formula, space group, system, functional, remark, result, measured
LiNi2H3, C2/m, -, r2SCAN, -, mass per unit volume 5.43 g/cc; E_hull (compound itself excluded from the hull) 64 meV atom⁻¹; atomisation energy per atom 3.16 eV atom⁻¹; Fermi-level density of states 0.22 per eV per atom, -
Mg5CoO6, C2/m, "double counting: following, kelvin: 600", "PBEsol+DMFT at 600 K, paramagnetic", -, "band gap of the paramagnetic state from DMFT 4.8 eV; largest long-time local moment (z component, paramagnetic DMFT) 2.9 μB; largest instantaneous local magnetic moment along one axis from DMFT 2.91 μB", -
CsAgF6, R-3, -, HSE06, -, calculated energy gap 3.8 eV, -
Ti2Ta3C3Br, P-3m1, -, r2SCAN+rVV10, -, formation energy from the elements -0.9 eV atom⁻¹, -
U3WO9(OH)3, R3, -, r2SCAN+U, -, net magnetization 0.0 μ_B/atom, -
Si(CN2)2, Pn-3m, -, PBE, -, net magnetization 0.0 μ_B/atom, -
MgNi2F9, P1, -, r2SCAN+U, the magnetic order is undecided, net magnetization 0.1 μ_B/atom, -
Rb2CrSiTe4, I222, -, r2SCAN, -, highest magnetic moment on any atom 3.69 μB; net magnetization 0.00 T; energy by which FM order is favored over the best competing order -14.9 meV per magnetic atom, -
ArTlTaCl6, F-43m, -, r2SCAN+rVV10, -, net magnetization 0.0 μ_B/atom, -
SrFeScO4, C2/m, -, r2SCAN+U+rVV10, -, net magnetization 0.0 μ_B/atom, -
Mn2Ge3O8, P63/mmc, -, r2SCAN+U+rVV10, -, energy by which FM order is favored over the best competing order -3.2 meV per magnetic atom, -
ReTe2Cl12, P-1, -, r2SCAN+rVV10, -, cell volume per atom 27 A^3/atom, ReTe2Cl12 (R-3): volume 28.20 Å³/atom (diffraction)
Cs2TlNiO4, Aem2, -, r2SCAN+U, -, mass per unit volume 5.83 g/cc; E_hull (compound itself excluded from the hull) 60 meV atom⁻¹, -
LaYNi2P2, P-3m1, -, r2SCAN, -, G 59 GPa; elastic modulus (E) 153 GPa, -
PrAu4Zn, R3m, -, r2SCAN, 4f moments left out, net magnetization 0.0 μ_B/atom, -
RbP2ON3, P21, -, r2SCAN+rVV10, -, G 31 GPa; elastic modulus (E) 80 GPa, -
VP2O7, P21/c, -, PBE+U, the magnetic order is undecided, net magnetization 0.1 μ_B/atom, -
NiCuAl2, P4/mmm, -, r2SCAN, -, cell volume per atom 12 A^3/atom, -
GdH3, P63/mmc, -, r2SCAN, -, net magnetization 0.0 μ_B/atom, -
hexagonal antiperovskite Ba3SbN, -, -, HSE06, -, net magnetization 0.0 μ_B/atom, -
Ba2CoSe4, P2/m, -, r2SCAN+rVV10, -, net magnetization 0.0 μ_B/atom, -
LiMn5O10, Cm, -, r2SCAN+U, -, formation energy from the elements -1.9 eV atom⁻¹, -
Cs16Lu5Al11O32, P1, -, HSE06, -, calculated energy gap 5.3 eV, -
SrPa2O6, Fddd, -, r2SCAN, -, cell volume per atom 14 A^3/atom, -
CsMnI3, P63/mmc, -, "PBEsol+DMFT at 600 K, paramagnetic", -, "largest instantaneous local magnetic moment along one axis from DMFT 4.85 μB; largest long-time local moment (z component, paramagnetic DMFT) 4.8 μB; paramagnetic bandgap Eg calculated with DMFT 3.6 eV", -
γ-Nb4N3, I4/mmm, -, r2SCAN+rVV10, -, mass per unit volume 8.30 g/cc; E_hull (compound itself excluded from the hull) 76 meV atom⁻¹; atomisation energy per atom 7.13 eV atom⁻¹; Fermi-level density of states 0.35 per eV per atom, "NbN0.75 (alloy, tetragonal, I4/mmm): density 8.32 g/cm³ (300 K, 42.9 at.% N)"
CsHoF4, C2/m, -, r2SCAN+rVV10, 4f moments left out, net magnetization 0.0 μ_B/atom, -
LaBe2H7, Pa-3, -, r2SCAN, -, E_hull (compound itself excluded from the hull) 47 meV atom⁻¹, -
KCuSe, P63/mmc, -, HSE06+D3, -, formation energy from the elements -0.8 eV atom⁻¹, -
Cu4VSCl6, F-43m, -, r2SCAN+U, -, formation energy from the elements -0.8 eV atom⁻¹, -
Ca2La2N3I, R-3m, no spin, HSE06, -, calculated Eg (direct) 1.71 eV; mass per unit volume 5.32 g/cc, -
K2TiP2, Ibam, start: r²SCAN, GW (G₀W₀@r2SCAN), -, calculated energy gap 1.5 eV, -